Crystal	Symmetry	System	Theory	Result	experiment
PuSi	Pnma	point defect Ge_Si, with 6.25% germanium	PBEsol	lattice constant a 7.847 Å; lattice constant b 3.815 Å; lattice constant c 5.620 Å; mean distance from the doped site to its 2 nearest neighbours 2.472 Å; change in volume per atom 0.521 %	-
Ga4HgSb4Te	R3m	point defect Sn_Sb (site 3 of 4), 1 in every 16 substituted	r2SCAN	lattice constant a 4.370 Å; lattice constant c 54.41 Å; mean distance from the doped site to its 4 nearest neighbours 2.626 Å; change in volume per atom -0.055 %	-
AlFe6Ga	P4/mmm	point defect Ni_Fe (next to 4 Al and 8 Fe), with 16.7% nickel	r2SCAN	lattice constant a 3.550 Å; lattice constant c 7.622 Å; mean distance from the doped site to its 12 nearest neighbours 2.568 Å; change in volume per atom -0.635 %	-
cubic pyrochlore Ca2O7Ta2	-	point defect Au_Ca, 1 in every 8 substituted	r2SCAN	lattice constant a 10.46 Å; mean distance from the doped site to its 2 nearest neighbours 2.069 Å; change in volume per atom 0.063 %	-
ZrTe2	C2/m	Br substituting for Te, 1 in 24	r²SCAN+D3(BJ)	lattice constant a 6.887 Å; lattice constant b 3.981 Å; lattice constant c 7.319 Å; mean distance from the doped site to its 3 nearest neighbours 2.870 Å; change in volume per atom -0.662 %	-
Pt2Sn3	P6_3/mmc	-	r2SCAN	lattice constant a 4.368 Å; lattice constant c 13.07 Å	a = 4.334, c = 12.96 Å (hexagonal, X-ray diffraction)
Fe4PdPt	P2/m	-	PBEsol	lattice constant a 3.695 Å; lattice constant b 3.699 Å; lattice constant c 5.884 Å; density 11.41 g/cm³; mean distance to the nearest neighbour 2.585 Å; mean distance from Pd to its 12 nearest neighbours 2.638 Å	-
Al7Ta6	R-3m	-	r2SCAN	lattice constant a 5.114 Å; lattice constant c 27.64 Å; density 10.14 g/cm³; mean distance to the nearest neighbour 2.632 Å; shortest distance between two atoms 2.526 Å	-
CaAl2S2Se2	Cccm	-	HSE06	lattice constant a 6.095 Å; lattice constant b 10.35 Å; lattice constant c 10.54 Å	-
Nb5C4N	R-3m	Se substituting for N, 1 in 4	r2SCAN	lattice constant a 3.184 Å; lattice constant c 39.48 Å; mean distance from the doped site to its 6 nearest neighbours 2.553 Å; change in volume per atom 3.458 %	-
Ni7Sn	Fm-3m	-	r2SCAN	lattice constant a 7.196 Å	-
rhombohedral BaBiO3	R-3	-	HSE06	lattice constant a 6.176 Å; lattice constant c 14.93 Å; density 7.964 g/cm³; mean distance to the nearest neighbour 2.250 Å; mean distance from Bi to its 6 nearest neighbours 2.207 Å	a = 6.173, c = 15.015 Å (diffraction); BaBiO3 (orthorhombic): density = 7.88 g/cm³